Computed values

Calculations on NaSbO2 (sodium metaantimonite) (space group C2/c) with HSE06 yield a calculated minimum direct band gap of 2.69 eV and a calculated electronic band gap Eg with SOC included of 2.66 eV.
Calculations on cesium copper zirconium telluride (CsCuZrTe3) (space group Cmcm) with HSE06 yield a calculated minimum direct band gap of 0.19 eV and a calculated electronic band gap Eg with SOC included of 0.00 eV.
With r2SCANh, we obtain for scandium nickel arsenide (ScNiAs) (space group F-43m) a calculated minimum direct band gap of 1.74 eV, a calculated electronic band gap Eg with SOC included of 0.88 eV and a ρ of 6.14 g/cc.
Calculations on lead iridium sulfide (Pb3Ir2S3) (space group R-3) with HSE06 yield a calculated minimum direct band gap of 0.58 eV.
With HSE06, we obtain for alpha-diantimony tritelluride a calculated minimum direct band gap of 0.43 eV.
Calculations on Na6CrO8 (space group P2_1/m) with HSE06 yield a calculated minimum direct band gap of 1.66 eV, a ρ of 2.45 g/cc and a decomposition energy (negative if stable) of 43 meV per atom.
Experiment gives Al0.75Ga0.25N (alloy, wurtzite, P63mc) a band gap of 5.25 eV (film, 300 K, deep-UV photoluminescence). Calculations on gallium aluminum nitride (GaAl3N4) (space group Cm) with HSE06 yield a calculated minimum direct band gap of 4.92 eV.
With HSE06, we obtain for SrSi4O9 (space group Pbcm) a calculated minimum direct band gap of 6.61 eV and a calculated electronic band gap Eg with SOC included of 6.49 eV.
With HSE06, we obtain for Al2SiSe (space group R32) a calculated minimum direct band gap of 1.58 eV, a calculated electronic band gap Eg with SOC included of 1.55 eV, a ρ of 2.30 g/cc and a decomposition energy (negative if stable) of 220 meV per atom.
Measurements on MoO3 (orthorhombic alpha-MoO3, Pnma) find a smallest direct gap of 3.2 eV (nanostructure, diffuse reflectance spectroscopy). With r2SCAN+U, we obtain for MoO3 (molybdic anhydride) (space group Pnma) a calculated minimum direct band gap of 2.41 eV.
Calculations on Hf3TiGe7TcF32 (space group Cm) with HSE06 yield a calculated minimum direct band gap of 3.52 eV.
With HSE06, we obtain for TaNiBiSrO6 (space group Pc) a calculated minimum direct band gap of 4.41 eV and a ρ of 8.22 g/cc.